Computed values

With vdW-DF-cx, we obtain for SbTe2Se6 in C2/m a ρ of 5.92 g/cm3, an E_compound − E_competing phases of 29 meV/atom and a DOS at the Fermi level of 0.32 per eV per atom.

Calculations on smirnite (Bi2O5Te) with r2SCAN+D4 yield an average volume per atom of 16 Å^3/atom. In experiments on it, the volume is 16.48 Å³/atom (diffraction).

With r2SCAN+rVV10, we obtain for PbCs2O2 in P-1, triclinic an enthalpy of formation of -1.4 eV atom⁻¹.

With DFT-r2SCAN, we obtain for skutterudite Ir2Sn3Se3(10-11) an E_surf of 1.0 J/m^2.

Calculations on RbAlF4 in P-62m with DFT-r2SCAN yield a r2SCAN high-frequency relative permittivity of 1.97.

Calculations on ScInO3 in R-3 with Boltzmann equation in the hybrid HSE06 yield a proportion of lattice thermal conductivity due to interband phonon tunnelling at 300 K (Boltzmann transport, HSE06) of 3.19 %, a κL anisotropy (max/min) at 300 K from the HSE06 phonon BTE of 1.03, a LTC in the most thermally resistive direction at 300 K from the phonon Boltzmann equation at the HSE06 level of 10.74 W/mK, an average phonon linewidth-to-frequency ratio at 300 K from the Boltzmann transport equation with HSE06 of 1.80 % and an average lattice thermal conductivity at 300 K (HSE06) of 11.0 W/mK.

With HSE06+D3, we obtain for aluminum arsenite in R-3, rhombohedral (temperature: 300) a HSE06-BTE average κ_lat at 300 K with no isotope scattering of 37.44 W/mK, a 4-phonon scattering normalised by total scattering for heat-transporting modes at 300 K (phonon Boltzmann equation, HSE06 hybrid DFT) of 2.0 % and a phonon mean-free-path at a normalised accumulated thermal conductivity of 0.5 at 300 K (Peierls–Boltzmann equation, HSE06) of 158.5 nm.

With DFT-r2SCAN, we obtain for Sc3Ge2S in Immm, orthorhombic a r2SCAN λ⟨ω²⟩ with spin-orbit correction where applied of 159 meV² and an ω_log (r2SCAN, with any SOC correction) of 17.1 meV.

Calculations on Nb2Mg3O8 in Cmce, orthorhombic with r2SCAN+rVV10 yield a ρ of 4.17 g/cm3, an E_compound − E_competing phases of 57 meV/atom and a cohesive energy (E_coh) of 6.20 eV atom⁻¹.

With HSE06, with r2SCAN's spin-orbit correction, we obtain for BeCdSe2 in Pna21, orthorhombic a calculated bandgap of the photodiode absorber of 2.71 eV.

Calculations on Rh3Fe in P63/mmc, hexagonal with DFT-r2SCAN yield a magnetization M of 0.0 μB/atom.

With DD-r2SCANH with spin-orbit coupling, we obtain for HfZrO4 in P21/c a calculated bandgap energy of 6.2 eV.

With r2SCANh, we obtain for titanite-type CaGe2O5 in C2/c, monoclinic an enthalpy of formation of -2.3 eV atom⁻¹.

Calculations on Al2Ge2O7 in C2/c, monoclinic with r2SCAN0 yield a magnetization M of 0.0 μB/atom.

With Boltzmann equation in r2SCAN+rVV10, we obtain for ordered ZnSnSb1.5As0.5 in C2, monoclinic an off-diagonal fraction κOD/κL at 300 K (BTE, r2SCAN) of 0.81 %, a max-to-min anisotropy ratio of the phonon thermal conductivity at 300 K from r²SCAN BTE calculations of 1.01, a worst-direction phonon thermal conductivity kph at 300 K (Boltzmann transport, r2SCAN) of 10.88 W/mK, an average frequency-normalised phonon linewidth at 300 K (Boltzmann transport, r2SCAN) of 1.13 % and an average lattice thermal conductivity at 300 K (r2SCAN+rVV10) of 10.95 W/mK.

With phonons alone in r2SCAN, at 300 K, we obtain for Ga2Co2Ge in P-3m1, trigonal an electron mean free path λ at 300 K (r2SCAN, with any SOC correction) of 8.6 nm and a phonon contribution to the electrical resistivity at 300 K at the r2SCAN level, with any spin-orbit coupling (SOC) correction included of 12.83 μΩ-cm.

Calculations on Zr4AlGe in I422 with r2SCAN with the coupling to phonons yield a γ (r2SCAN, with SOC correction if any) of 15.09 mJ/(mol K²).

Calculations on TlTc2Hf3 in P4/mmm, tetragonal with the bands' velocities (r2SCAN, with PBEsol's spin-orbit correction) yield a plasma energy ħω_p (r2SCAN) of 3.72 eV.

Calculations on La2TiO5 in Pnma with DFT-r2SCAN yield a ρ of 5.44 g/cm3, an E_compound − E_competing phases of -24 meV/atom and a cohesive energy (E_coh) of 7.02 eV atom⁻¹. Experimentally, it has a density of 5500 kg/m³.

With DFT-r2SCAN, we obtain for Ga2Fe3Mn3(10-10) in P-6m2, hexagonal an E_surf of 1.5 J/m^2.

With r2SCANh, we obtain for Ta2Ca4O9 in P-3c1, trigonal an average volume per atom of 13 Å^3/atom.

Calculations on SrLaNiRuO6 in Pc with r2SCAN+U yield a max. atomic moment of 1.68 μ_B, a saturation magnetic polarisation Js of 0.00 T and an energy of the lowest non-ferromagnetic order relative to the ferromagnetic state of -19 meV per magnetic atom.

Calculations on the (01-12) surface of Sc3ZrO in R3m with DFT-r2SCAN yield an E_surf of 1.6 J/m^2.

Calculations on Zr2HfYN4 in R3m, rhombohedral with DFT-r2SCAN yield a modulus of elasticity in shear of 156 GPa and a Young's modulus (Y) of 386 GPa.